HfRuN in P3m1 | r²SCAN | mean density of states in a window of roughly ±0.2 eV centred on E_F: 0.666 states/eV per atom | ⟨v_F⟩: 3.705 10⁵ m/s | polycrystalline shear modulus in the Voigt-Reuss-Hill approximation: 60.56 GPa | Hill-averaged Young's modulus: 166.2 GPa | single-crystal elastic constant C11: 303.1 GPa | single-crystal elastic constant C12: 182.9 GPa
rock-salt YS in Fm-3m | LDA | atomic volume: 20 Å³ per atom; vs measured: volume 20.65 Å³/atom (diffraction)
YPb3 in Pm-3m | GGA-PBEsol | atomic volume: 28 Å³ per atom; vs measured: volume 28.05 Å³/atom (diffraction)
MgSc3B8 in P6/mmm | LDA (remark: doubtful: it includes the strain energy of another functional's geometry) | formation energy referenced to the P6/mmm phases of MgB2 and ScB2: 4.872 meV atom⁻¹
3C-SiC in F-43m, +1% biaxial strain in the (001) plane | GGA-PBEsol | atomic volume: 11 Å³ per atom; vs measured: unstrained SiC (F-43m): volume 10.35 Å³/atom (diffraction)
layered alpha-LiAlO2, under 4.5 GPa | PBE+D4 | atomic volume: 8 Å³ per atom; vs measured: LiAlO2 (P41212) at ambient pressure: volume 10.43 Å³/atom (345 K, diffraction)
hcp Hf in P63/mmc | GGA-PBE (remark: without LO-TO splitting) | maximum zone-center phonon frequency (no LO-TO splitting): 97 cm-1
PdCuSnSb in P3m1 | r²SCAN | mean density of states in a window of roughly ±0.2 eV centred on E_F: 0.347 states/eV per atom | ⟨v_F⟩: 9.449 10⁵ m/s | Drude plasma energy ħω_p averaged over directions: 6.937 eV | Drude ħω_p (ab-plane component): 7.338 eV | bare c-axis plasma frequency ω_p,c: 6.057 eV | ⟨ρλ⟩ (orientational average): 10.61 10⁻¹⁶ Ω m²
AlBN2 in P-4m2, +1.5% shear, axes [001] and [100] | r²SCAN (remark: doubtful) | directional harmonic mean hole mass ⟨1/m_h*⟩⁻¹: 0.891 m₀
MgO in Fm-3m, +4.5% shear, axes [001] and [110] | PBE+D4 | effective mass of electrons: 0.35 m₀
otavite (CdCO3) in R-3c | GGA-PBE | E_f: -1.3 eV atom⁻¹; vs measured: formation enthalpy -754 kJ/mol (trigonal)
fcc Ir in Fm-3m | GGA-PBEsol | electrical resistivity at 300 K: 4 uOhm cm; vs measured: resistivity 4.7 μΩ cm (polycrystal, 273 K, handbook value)